{"formula": "HfO4Ti", "sg": "#113", "case": "neutral Hf-on-Ti antisite, 24-atom host supercell, chemical potentials taken from the elemental phases", "xc": "WC", "remark": "doubtful: it includes the strain energy of another functional's geometry", "energy of formation [eV]": -1.07}
{"formula": "Hf3TiN4", "sg": "Pmmm", "case": "Nb substituting for Hf (site 1 of 2), 1 in 12", "xc": "optB88-vdW", "density of electronic states g(E) within roughly 0.4 eV on either side of the Fermi level [states/eV per atom]": 0.338}
{"formula": "C54-Si2Ti", "case": "(100) facet, 3.6 Å thick film", "xc": "DFT (LDA)", "work function [eV]": 4.14, "experiment": "Si2Ti (Fddd): work function 4 eV (approximate mid-value of reported values)"}
{"formula": "SSn", "sg": "#62", "case": "(010) facet, 6.0 Å thick film", "xc": "HSE03", "theoretical band gap Eg [eV]": 0.94, "experiment": "bulk SSn (alpha-SSn, orthorhombic Pnma): band gap 1.05 eV"}